Simulation summary

GAM run on ScGeTaO6 in P42nm, (100) face, 4.6 Å film finished: ionisation energy = 7.75 eV
PBEsol run on VW3 in Fm-3m, neutral W-on-V antisite, 32-atom cell finished: density of states within about 0.4 eV of the Fermi energy = 0.436 states/eV per atom
LDA run on MnAl2 in Fddd, (010) face, 3.9 Å film (remark: doubtful: it includes the strain energy of another functional's geometry) finished: surface energy per unit area = 2.49 J/m^2
HSE06 run on Ba2GeO4 in P21/m finished: mean separation ⟨d⟩ between germanium and its 4 closest neighbors = 1.762 Å
PBEsol run on UGeTe in I4/mmm, (100) face, 8.1 Å film finished: total magnetic moment per atom = 0.65 μ_B/atom
HSE06 run on Zr4FeNi in I422, Co incorporated on the Fe sublattice, 1 in 4 finished: energy of substitution = -1.02 eV
r2SCAN run on β-cobalt pyroarsenate in C2/m finished: total magnetic moment per atom = 0.55 μ_B/atom
r2SCAN run on chalcopyrite copper aluminum disulfide, vanadium incorporated on the Al sublattice, 1 in 8 finished: total spin magnetic moment of the cell = 2 Bohr magnetons, maximum site-projected spin moment = 1.804 Bohr magnetons
r²SCAN+SOC run on Ta4NbW11 in P-4m2, neutral W vacancy (site 1 of 7), 32-atom cell finished: density of states within about 0.4 eV of the Fermi energy = 0.555 states/eV per atom
PBEsol run on ZrTi7N8 in Cmmm finished: density of states within about 0.4 eV of the Fermi energy = 0.404 states/eV per atom
rVV10 run on GeS (germanium monosulfide) in P63mc, 2D form, 3 layers (remark: doubtful) finished: ionisation energy = 6.21 eV [measured: GeS (orthorhombic layered, Pnma): ionisation energy 5.74 eV (XPS)]
HISS run on IrPt3Ni3 in R-3 finished: total magnetic moment per atom = 0.80 μ_B/atom
r2SCAN run on ZrIn2Al in I4/mmm, (100) surface, 4.1 Å film finished: E_vac − E_F = 4.00 eV
MS0 run on ScPt2Si2 in P4/nmm, (100) surface, 11.6 Å film finished: E_vac − E_F = 4.45 eV
r2SCAN run on In2Ga3Al3Sb8 in P1, neutral antisite In on the Al sublattice (site 2 of 3), 32-atom cell finished: calculated widest band gap in the vicinity of the Fermi level = 0.433 eV, calculated energy gap between occupied and unoccupied states = 0.433 eV
HSE06 run on Ag2GeSSe2 in Cmc21 finished: calculated widest band gap in the vicinity of the Fermi level = 1.124 eV, calculated energy gap between occupied and unoccupied states = 1.124 eV
AM05 run on Al3B3P4As2 in Cm, neutral As vacancy (4-fold site), 48-atom cell finished: total spin magnetic moment of the cell = 0.998 Bohr magnetons, maximum site-projected spin moment = 0.242 Bohr magnetons
PET-OMat-S (machine-learned potential) run on TaWSe4 in P-6m2, neutral Ta vacancy, 24-atom cell, from the pure elements (remark: doubtful: it includes the strain energy of another functional's geometry) finished: defect formation enthalpy ΔH_f = 4.04 eV
LDA run on B6N3P2As in P3m1, neutral N vacancy (site 3 of 3), 48-atom cell, from the pure elements (remark: doubtful: it includes the strain energy of another functional's geometry) finished: defect formation enthalpy ΔH_f = 4.53 eV
r²SCAN+SOC run on Ba2PdAg3Sb4 in P-4m2, Pb incorporated on the Ag sublattice (4-fold site), 1 in 12 finished: density of states within about 0.4 eV of the Fermi energy = 0.419 states/eV per atom
r2SCAN run on CdZnS2 in I-42d finished: volume = 22.3 Å³/atom
HSE12s+SOC run on Mg2IrSi2 in P4/mbm, (100) surface, 12.4 Å film finished: calculated band gap = 0.00 eV
HSE12 run on cubic quadruple perovskite LaMn7O12, neutral O vacancy, 40-atom cell finished: total spin magnetic moment of the cell = 58 Bohr magnetons, maximum site-projected spin moment = 4.168 Bohr magnetons
r2SCAN run on NbW4CN4 in P3m1, P incorporated on the N sublattice (site 3 of 4), 25% P finished: density of states within about 0.4 eV of the Fermi energy = 0.450 states/eV per atom